DFT results

r²SCAN+rVV10 predicts that tetragonal As<sub>2</sub>BaMn<sub>2</sub> in #139 has a largest atomic moment of 3.90 μB, a magnetisation of 0.00 T and a lead of parallel spins over the best other order of -451 meV per magnetic atom. Measurements on As2BaMn2 (I4/mmm) find an ordered moment of 3.88 μB (tetragonal ThCr2Si2-type, for Mn, 10 K, neutron powder diffraction).
r²SCAN gives tetragonal B<sub>2</sub>Co<sub>5</sub>FeLu<sub>2</sub> in #127 a largest atomic moment of 3.16 μB, a magnetisation of 0.50 T, a size of the spin polarisation at Fermi level of 21 % and a lead of parallel spins over the best other order of 9 meV per magnetic atom.